When tetragonal CoAg₃Zn₄ [#123] is calculated with HISS+SOC, the density of states within about 0.2 eV of the Fermi level is 0.216 states/eV per atom.
When layered hexagonal MgMoN₂ (+2% strain along [0001], no Poisson relaxation) is calculated with AM05, the static dielectric constant is 16.
We ran rev-vdW-DF2 on orthorhombic ZnSnS₂ [#26] and found that its density of states within about 0.4 eV of the Fermi level is 0.029 states/eV per atom.
We ran HSE on tetragonal Pb₃S₂Se [#139] (external pressure of 2 GPa) and found that its theoretical smallest direct gap is 0.676 eV.
When rhombohedral Y₂RuCo₃ [#166] (in the unit cell of Sc₂RuCo₃) is calculated with vdW-DF, the density of states within about 0.2 eV of the Fermi level is 1.110 states/eV per atom, the spin polarisation near the Fermi level is -24.90 % and the largest spin moment on one atom is 0.491 μB.
When HfTiN [Cmmm] is calculated with MS0, the density of states within about 0.4 eV of the Fermi level is 0.450 states/eV per atom and the energy of mixing from Ti2N and Hf2N in the P42/mnm structure is 7.516 meV/atom.
When tetragonal ZnSnBi₂ [#122] (+1.5% strain along [001], no Poisson relaxation) is calculated with r²SCAN, the lowest optical phonon at the zone centre (negative if imaginary) is 32.34 cm⁻¹.
We ran HSE on Ti2WCu [Fm-3m] and found that its lowest optical phonon at the zone centre (negative if imaginary) is 170.1 cm⁻¹.
When orthorhombic SiHF₃ [#36] (external pressure of 1.5 GPa) is calculated with r2SCAN+D3(BJ), the theoretical band gap is 9.1 eV.
We ran HSE on Al6PAs2Sb3 [P3m1] (-1.5% biaxial strain in the (0001) plane) and found that its theoretical band gap is 1.1 eV.
When L12 TiPd₃ [#221] (+1.5% (111) biaxial strain, out-of-plane dimension fixed) is calculated with r2SCAN+rVV10, the mean Fermi velocity is 2.203 10⁵ m/s, the energy relative to the unstrained cell is 9.325 meV/atom and the mean in-plane stress, positive in tension is 6.766 GPa.
We ran r2SCAN+rVV10 on tetragonal Pd₄PtAg₄ [#139] (uniaxial strain ε = +2% along [001]) and found that its volume is 16 Å³/atom.
When cubic ReO₃ (external pressure of 12 GPa) is calculated with HSEsol, the volume is 12 Å³/atom. Experimentally, ReO3 (Pm-3m) at ambient pressure has a volume of 13.02 Å³/atom (diffraction).
When monoclinic HfZr₃N₄Se₂ [#8] is calculated with r²SCAN, the electron effective mass is 0.42 m_e.
When trigonal InAl₃N₂P₂ [#156] is calculated with LDA, the formation energy is -0.6 eV/atom.
We ran r²SCAN on W2AlC [P63/mmc] and found that its resistivity at 300 K is 34 μΩ cm.